GGA-PBEsol predicts that In2Ga2N3As [Cm] has a theoretical density of 6.359 g/cc, a mean nearest-neighbour distance of 2.091 angstrom, a lattice parameter a of 13.14 angstrom, a cell parameter along the b axis of 3.426 angstrom, a length of lattice vector c of 6.311 angstrom and an interaxial angle β in the conventional cell of 116.7 deg.

DFT-LDA gives the (001) face of tetragonal tin difluoride (film thickness 8.2 Å) a CBM depth below vacuum of 2.5 eV.

PW91 gives a (001)-oriented film of Y2Al3As2 (around 14 Å in thickness, indices relative to the ordered structure's axes, outermost As exchanged for Sb) an electron work function of 3.9 eV.

GGA-PBEsol predicts that a neutral Cu interstitial in Si3CGe2 [P3m1] (24-atom cell) has a density of states within about 0.4 eV of the Fermi energy of 0.178 states/eV per atom.

GGA-PBEsol gives the (0001) face of hexagonal gadolinium sesquioxide (film thickness 5.8 Å) an E_surf of 0.9 J m⁻².

r2SCAN meta-GGA gives Cu7AgCd4 [Amm2] (remark: doubtful: it includes the strain energy of another functional's geometry) an E_mix (ref. Cu2Cd and Ag2Cd, both P63/mmc) of 18.17 meV atom⁻¹.

GGA-PBE gives the (110) face of Co2Cu [I4/mmm] (film thickness 5.4 Å) a mean nearest-neighbour distance of 2.424 angstrom, a separation of the film's two opposite outermost atomic planes of 3.634 angstrom and a shortest nearest-neighbor distance of 2.358 angstrom.

GGA-PBE predicts that InAl2N3 [Cm] has a theoretical maximum gap around the Fermi energy of 1.815 eV and a theoretical HOMO-LUMO energy gap ΔEHL of 1.815 eV.

DFT-LDA gives Sr2MgReO6 [Fm-3m] (remark: doubtful) a density of states within about 0.4 eV of the Fermi energy of 0.367 states/eV per atom.

GGA-PBEsol predicts that MoRu [P-6m2] has a mean atomic volume of 14 A^3/atom.

GGA-PBE predicts that RhCo [R-3m] has a formation energy of 0.1 eV per atom.

HSE06 hybrid DFT gives Cl_Br[0] in VBrCl [Cm] (36-atom supercell) a theoretical maximum gap around the Fermi energy of 3.963 eV, a theoretical HOMO-LUMO energy gap ΔEHL of 3.963 eV, a total spin moment ms of the cell of 0.000 Bohr magnetons and a largest local spin magnetic moment μ_spin of 2.463 Bohr magnetons.

PBE0 predicts that Te_Hg[0] in ordered Hg0.5Zn0.5Te [P3m1] (36-atom supercell) (remark: doubtful: the step to a band edge, which was taken from another method's bands, may not hold here) has a theoretical maximum gap around the Fermi energy of 1.659 eV and a theoretical HOMO-LUMO energy gap ΔEHL of 1.659 eV.

When Mn3Ga (I4/mmm) is measured, the ordered moment is 2 μB (powder, for Mn, neutron diffraction). r2SCAN meta-GGA predicts that cubic Mn3Ga [Fm-3m] (remark: not the ground state) has a mean Fermi speed of 2.428 10⁵ m/s, a DOS spin polarization near EF of 64.58 % and a largest local spin magnetic moment μ_spin of 2.891 Bohr magnetons.

GGA-PBE gives the (111) surface of L12 Pd3Fe [Pm-3m] (11.0 Å film) (remark: doubtful: it includes the strain energy of another functional's geometry) an E_surf of 1.6 J m⁻².

GGA-PBE gives the (110) face of LiMg2Ag [Fm-3m] (film thickness 7.1 Å) a theoretical band gap Eg of 0.0 eV.

GGA-PBEsol gives Cu substituting for Mg (site 1 of 3) in MgZnO2 [P3m1] (1 in 9) a lattice parameter a of 3.261 angstrom, a length of lattice vector c of 15.43 angstrom, a mean dopant–neighbour distance over the 4 closest atoms of 1.977 angstrom and an atomic volume change ΔΩ/Ω0 of -0.134 %.

MACE-MPA-0 (machine-learned potential) predicts that ordered Si0.5Ge2.5N4 [R-3m] has a mean atomic volume of 10 A^3/atom.

GGA-PBE predicts that the (010) face of In2ScAlN4 [Cm] (film thickness 3.4 Å) has a CBM depth below vacuum of 3.3 eV.

GGA-PBEsol gives a nanosheet of InGaSeTe [R3m] (2-layer-thick film) a theoretical band gap Eg of 1.0 eV.

PBE+D3(BJ) gives a nanosheet of GaAlO3 [R3m] (layer count 1) a formation energy of -2.3 eV per atom.

DFT-LDA predicts that the (110) face of rock salt yttrium monobismuthide (film thickness 11.0 Å) has an electron work function of 4.1 eV.

rev-vdW-DF2 gives Pb_Ti (6-fold site) in ε-titanium(II) oxide (16.7% Pb doping) a density of states within about 0.4 eV of the Fermi energy of 0.354 states/eV per atom.

SevenNet-l3i5 (machine-learned potential) gives Te_S (site 2 of 5) in MgCd2Zn2S5 [R3m] (site fraction 1/20) a substitution energy of 1.5 eV.

optB88-vdW predicts that Fe4Mn2CoPt [P4/mmm] (remark: doubtful: it includes the strain energy of another functional's geometry) has a formation energy of 0.1 eV per atom.

GGA-PBE gives Sn3Sb2As [Immm] a density of states within about 0.4 eV of the Fermi energy of 0.486 states/eV per atom, a direction-averaged ωp of 7.712 eV, a bulk resistivity × MFP, directional mean of 10.39 10⁻¹⁶ Ω m² and an E_mix (ref. SnAs and SnSb, both Fm-3m) of 13.07 meV atom⁻¹.

GGA-PBE gives the (110) face of HfTi2 [C2/m] (film thickness 5.7 Å) (remark: doubtful: it includes the strain energy of another functional's geometry) an E_surf of 1.9 J m⁻².

GGA-PBE gives Te_i[0] in ZrSiTe (zirconium silicon telluride) [P4/nmm] (24-atom supercell, referenced to the pure elements) (remark: doubtful: it includes the strain energy of another functional's geometry) an energy of formation of 4.8 eV.

In experiments on bulk InSb (zinc blende, F-43m), the band gap is 0.24 eV. WC gives the (010) face of InSb (indium monoantimonide) [Pmmn] (film thickness 15.2 Å) a theoretical band gap Eg of 0.0 eV.

GGA-PBEsol gives the (110) surface of CuGaAl [F-43m] (12.2 Å film) (remark: doubtful) a density of states within about 0.2 eV of the Fermi energy of 0.327 states/eV per atom.

optB88-vdW gives CaBi2 [Cmcm] a formation energy of -0.6 eV per atom.

GGA-PBE gives the (0001) face of Rb3Bi [P63/mmc] (film thickness 11.6 Å) a CBM depth below vacuum of 2.1 eV.